First-principles data

DFT (PBEsol) run on Ta-Nb-Mo compound TaNb₅Mo₆ (Immm), +3% biaxial strain in the (100) plane, other dimensions held finished: mean density of states in a window of roughly ±0.4 eV centred on EF = 0.758 states/eV per atom, strain energy per atom = 42.59 meV/atom, average in-plane stress (σxx + σyy)/2 (tensile > 0) = 13.57 GPa
hybrid DFT (HSE06) run on HfZr₃Se₆Te₂ (P3m1), at 4.5 GPa finished: mean density of states in a window of roughly ±0.4 eV centred on EF = 0.141 states/eV per atom
DFT (r2SCAN) run on hafnium zinc carbide Hf₄ZnC₃ (P6₃/mmc) finished: mean density of states in a window of roughly ±0.4 eV centred on EF = 0.277 states/eV per atom
DFT (PBEsol) run on TiNbMo14 (Cmmm), -1.5% uniaxial strain along [001] finished: mean density of states in a window of roughly ±0.4 eV centred on EF = 0.583 states/eV per atom, stress along the uniaxial loading direction (positive for tension) = -4.454 GPa
WC run on ScB12 (Fm-3m), at 6 GPa finished: mean density of states in a window of roughly ±0.4 eV centred on EF = 0.078 states/eV per atom
hybrid DFT (HSE06) run on Ni-Mn-Fe compound Ni₂MnFe (Pmmm) finished: mean density of states in a window of roughly ±0.4 eV centred on EF = 0.379 states/eV per atom, spin polarization P close to the Fermi level = -39.65 %, highest spin moment of any atom = 3.823 Bohr magnetons
DFT-LDA run on Zr-Ag-Pt-Sn compound Zr₄Ag₃Pt₅Sn₄ (P-43m) finished: mean density of states in a window of roughly ±0.4 eV centred on EF = 0.427 states/eV per atom
TM run on palladium lead antimonide Pd₆PbSb (C2/m), P4/mmm order finished: mean density of states in a window of roughly ±0.4 eV centred on EF = 0.446 states/eV per atom
HSE12+SOC run on La8P4Se2S (C2/m), -2.4% uniaxial strain along [010], other dimensions held finished: mean density of states in a window of roughly ±0.4 eV centred on EF = 0.360 states/eV per atom
optPBE-vdW run on Mg-Ta-Pd-Pt compound Mg₄Ta₂Pd₃Pt₃ (P4/mmm) finished: mean density of states in a window of roughly ±0.4 eV centred on EF = 0.475 states/eV per atom
PBEsol+SOC run on Fe2PtCu8 (C2/m) finished: mean density of states in a window of roughly ±0.4 eV centred on EF = 0.556 states/eV per atom, highest spin moment of any atom = 2.617 Bohr magnetons, highest atom-resolved orbital moment mL in absolute value = 0.058 Bohr magnetons
PBEsol+SOC run on CePt2Zn3 (P6/mmm) finished: mean density of states in a window of roughly ±0.4 eV centred on EF = 1.586 states/eV per atom, highest spin moment of any atom = 0.232 Bohr magnetons, highest atom-resolved orbital moment mL in absolute value = 0.117 Bohr magnetons
hybrid DFT (HSE06) run on CrMoP2 (P-6m2), P-6m2 order with 12% unlike pairs finished: mean density of states in a window of roughly ±0.4 eV centred on EF = 0.327 states/eV per atom
DFT (r2SCAN) run on YPdSb2 (P4/nmm) finished: mean density of states in a window of roughly ±0.4 eV centred on EF = 0.516 states/eV per atom
hybrid DFT (HSE06) run on Pu-In compound PuIn₃ (P4/mmm), +0.8% biaxial strain in the (001) plane (remark: not the ground state) finished: mean density of states in a window of roughly ±0.4 eV centred on EF = 0.412 states/eV per atom, highest spin moment of any atom = 4.972 Bohr magnetons
vdW-DF-C09 run on Y₆AsBi₃Sb₂ (C2), -1.5% uniaxial strain along [100] finished: mean density of states in a window of roughly ±0.4 eV centred on EF = 0.174 states/eV per atom
DFT (PBEsol) run on CoV3Ge2 (P3m1) finished: mean density of states in a window of roughly ±0.4 eV centred on EF = 0.993 states/eV per atom, spin polarization P close to the Fermi level = -1.72 %, highest spin moment of any atom = 0.341 Bohr magnetons
DFT (PBEsol) run on Mn-Pt-Pd-Ni compound Mn₃PtPdNi₇ (Pmmm) finished: mean density of states in a window of roughly ±0.4 eV centred on EF = 1.117 states/eV per atom, spin polarization P close to the Fermi level = 9.57 %, highest spin moment of any atom = 3.288 Bohr magnetons
DFT (r2SCAN) run on Ir-Co compound Ir₃Co (Imm2), spins up-up-down finished: mean density of states in a window of roughly ±0.4 eV centred on EF = 0.956 states/eV per atom, spin polarization P close to the Fermi level = -7.86 %, highest spin moment of any atom = 2.187 Bohr magnetons
WC run on orthorhombic lanthanum copper oxide finished: mean density of states in a window of roughly ±0.4 eV centred on EF = 0.163 states/eV per atom
DFT (r2SCAN) run on Ti4PtNiAl6 (Imm2) finished: mean density of states in a window of roughly ±0.4 eV centred on EF = 0.658 states/eV per atom
DFT (r2SCAN) run on Ag-Al-Ga compound Ag₄AlGa (Pmc2₁) finished: mean density of states in a window of roughly ±0.4 eV centred on EF = 0.223 states/eV per atom
optPBE-vdW run on WPSe₅ (C2/c) finished: mean density of states in a window of roughly ±0.4 eV centred on EF = 0.448 states/eV per atom
PBEsol+SOC run on Zr-Ni-Ag-Sn compound Zr₄Ni₅Ag₃Sn₄ (P-43m), on the lattice of Zr4Ag3Pd5Sn4 finished: mean density of states in a window of roughly ±0.4 eV centred on EF = 0.440 states/eV per atom
DFT (PBEsol) run on SrVO2H (P4/mmm) finished: mean density of states in a window of roughly ±0.4 eV centred on EF = 0.435 states/eV per atom, highest spin moment of any atom = 0.855 Bohr magnetons [observed: ordered moment 1.56 μB (for V)]
BEEF-vdW run on CoPdB2 (P21/c) finished: mean density of states in a window of roughly ±0.4 eV centred on EF = 0.467 states/eV per atom
PBEsol+D3(BJ) run on C₁₈H₁₂CuS₁₂ (P-1), +1.5% biaxial strain in the (010) plane finished: mean density of states in a window of roughly ±0.4 eV centred on EF = 0.139 states/eV per atom
AM05 run on MoGa12 (Im-3) finished: mean density of states in a window of roughly ±0.4 eV centred on EF = 0.321 states/eV per atom
hybrid DFT (HSE06) run on Pt-Co-Ni compound Pt₄CoNi (P4/nmm), +1.5% shear strain between [110] and [001] finished: mean density of states in a window of roughly ±0.4 eV centred on EF = 0.373 states/eV per atom, spin polarization P close to the Fermi level = -16.47 %, highest spin moment of any atom = 2.439 Bohr magnetons, strain energy per atom = -5.729 meV/atom, shear stress component = 0.934 GPa
DFT (r2SCAN) run on Pd-Ag-Cu-Sn compound PdAg₂Cu₃Sn₆ (P3m1), +1% uniaxial strain along [0001] finished: mean density of states in a window of roughly ±0.4 eV centred on EF = 0.348 states/eV per atom, strain energy per atom = 0.617 meV/atom, stress along the uniaxial loading direction (positive for tension) = 1.091 GPa
DFT (PBEsol) run on Ca3V2O6 (R-3c) finished: mean density of states in a window of roughly ±0.4 eV centred on EF = 0.443 states/eV per atom, spin polarization P close to the Fermi level = 72.01 %, highest spin moment of any atom = 1.459 Bohr magnetons
DFT (r2SCAN) run on Mn-Cu-Sn compound MnCu₁₄Sn (P4/mmm) finished: mean density of states in a window of roughly ±0.4 eV centred on EF = 0.305 states/eV per atom, spin polarization P close to the Fermi level = -6.50 %, highest spin moment of any atom = 4.126 Bohr magnetons